Calculated properties

Compound; Space group; Case; Method; Remark; Result; measured
HgBiO2; C2/m; -; PBE+D3; doubtful: it includes the strain energy of another functional's geometry; formation energy from the elements -0.82 eV per atom; -
Mn2ZnTe3; P-3m1, no. 164; -0.5% uniaxial strain parallel to [0001]; PBE; -; "D(E) averaged from about 0.2 eV below to about 0.2 eV above E_F 0.450 states/eV per atom; electron spin polarization in an energy window around E_F 10.41 %; maximum site-projected spin moment 4.170 μ_B"; -
zirconium tetraiodide; P2/c, no. 13; -; rev-vdW-DF2; -; formation energy from the elements -1.28 eV per atom; ZrI4 (phase not stated): formation enthalpy -115.1 kcal/mol (single crystal, 298.15 K)
ZrSn3O8; P2, no. 3; -; PBE; -; "volumetric mass density 6.377 g/cm³; average nearest-neighbor distance ⟨d_NN⟩ 2.063 Å; length of lattice vector a 4.876 Å; b-axis lattice constant 5.806 Å; unit-cell parameter c 5.293 Å; β (conventional cell) 91.04 deg"; -
Sr2InVS6; Pmm2; -; PBEsol; -; mean atomic volume 23.9 Å^3/atom; -
silica; P6222, no. 180; -; WC; -; mean atomic volume 14.0 Å^3/atom; volume 13.23 Å³/atom (diffraction)
GaAl4As5; Imm2; -; LDA; -; formation energy from the elements -0.47 eV per atom; -
Ba2LaCu2TlO7; Pmm2, no. 25; +0.5% uniaxial strain parallel to [001]; PBEsol; -; mean atomic volume 14.6 Å^3/atom; -
ordered LiTa0.5Nb0.5O3; R3, no. 146; +1.5% biaxial strain parallel to (0001); PET-OMat-S (machine-learned potential); -; "ΔE vs. the undeformed cell 3.159 meV per atom; average in-plane stress (σ_xx + σ_yy)/2 (tensile > 0) 2.950 GPa"; -
ordered PbZr0.5Ti0.5O3; Pmm2, no. 25; -0.5% biaxial strain parallel to (001); MACE-MPA-0 (machine-learned potential); doubtful: it relaxed to a cell whose proportions differ from the given one's by over 8%; mean atomic volume 14.8 Å^3/atom; -
C9Si7; Pm, no. 6; -; PET-MAD-S 1.6 (machine-learned potential); -; formation energy from the elements 0.45 eV per atom; -
GaScAl2O6; R3, no. 146; -; PBE; -; electron band mass 0.43 mₑ; -
zirconium silicate; F-43m, no. 216; -; PBEsol; -; "lowest optical-branch frequency at the BZ center (negative for an imaginary mode) 48.69 cm^-1; relative permittivity ε_r (electronic contribution, averaged over directions) 2.317"; ZrSiO4 (phase not stated): electronic permittivity 3.8 (refractive index squared)
ordered ZnS0.2Te0.8; R3m, no. 160; -; LDA; -; mean atomic volume 25.9 Å^3/atom; -
ZrWTe4; Pc, no. 7; -; r²SCAN; -; "volumetric mass density 7.716 g/cm³; average nearest-neighbor distance ⟨d_NN⟩ 2.762 Å; length of lattice vector a 6.926 Å; b-axis lattice constant 6.827 Å; unit-cell parameter c 7.268 Å; β (conventional cell) 100.3 deg"; -
La2BiAlO6; P-6m2, no. 187; -; LDA; -; calculated energy gap 2.26 eV; -